formula & space group & system & theory & result & measured \\
\hline
ReSSe & R3m & - & rev-vdW-DF2 & elastic constant C$_{13}$ 32.27 GPa; elastic constant C$_{33}$ 53.47 GPa; elastic constant C$_{44}$ 12.82 GPa & - \\
CuO & P6$_3$mc & - & r²SCAN & elastic constant C$_{13}$ 141.9 GPa; elastic constant C$_{33}$ 278.9 GPa; elastic constant C$_{44}$ 16.73 GPa; ν$_{VRH}$ 0.435; longitudinal sound velocity v$_l$ (polycrystalline) 5.520 km/s; transverse acoustic velocity v$_T$ in polycrystalline form 1.865 km/s & CuO (C2/c): Poisson's ratio = 0.31 (polycrystal, measured elastic data extrapolated to full density) \\
2H-AlN & - & - & r²SCAN & elastic constant C$_{13}$ 105.8 GPa; elastic constant C$_{33}$ 387.1 GPa; elastic constant C$_{44}$ 124.4 GPa; ν$_{VRH}$ 0.239; empirical-model Hv 20.23 GPa; longitudinal sound velocity v$_l$ (polycrystalline) 10.92 km/s & C13 = 100 GPa, C33 = 395 GPa (wurtzite), C44 = 125 GPa, Poisson's ratio = 0.25 (ceramic, hot-pressed), Vickers hardness = 1230 kgf/mm² (wurtzite), longitudinal speed of sound = 10400 m/s (single crystal, thickness extensional mode) \\
ordered AlP$_{0.25}$As$_{0.75}$ & P$\bar{4}$m2 & - & PBEsol & elastic constant C$_{13}$ 57.32 GPa; elastic constant C$_{33}$ 112.1 GPa; elastic constant C$_{44}$ 53.04 GPa; ν$_{VRH}$ 0.271; empirical-model Hv 6.177 GPa; longitudinal sound velocity v$_l$ (polycrystalline) 6.203 km/s & - \\
ZrSiC$_2$ & P6$_3$mc & - & PBEsol & elastic constant C$_{13}$ 124.9 GPa; elastic constant C$_{33}$ 251.5 GPa; elastic constant C$_{44}$ 16.65 GPa; ν$_{VRH}$ 0.381 & - \\
PbSi3C4 & P3m1 & - & LDA & elastic constant C$_{13}$ 57.00 GPa; elastic constant C$_{33}$ 475.7 GPa; elastic constant C$_{44}$ 123.8 GPa & - \\
ordered Hg$_{0.25}$Mg$_{0.75}$S$_{0.75}$Se$_{0.25}$ & P3m1 & fixed HgCd$_3$S$_3$Se cell & PBE & elastic constant C$_{13}$ 17.64 GPa; elastic constant C$_{33}$ 66.57 GPa; elastic constant C$_{44}$ 16.35 GPa; ν$_{VRH}$ 0.269; longitudinal sound velocity v$_l$ (polycrystalline) 4.151 km/s; transverse acoustic velocity v$_T$ in polycrystalline form 2.334 km/s & - \\
ordered W$_{0.5}$Mo$_{0.5}$SeTe & P$\bar{6}$m2 & - & PBE+D3(BJ) & elastic constant C$_{13}$ 14.45 GPa; elastic constant C$_{33}$ 69.45 GPa; elastic constant C$_{44}$ 26.92 GPa; ν$_{VRH}$ 0.184 & - \\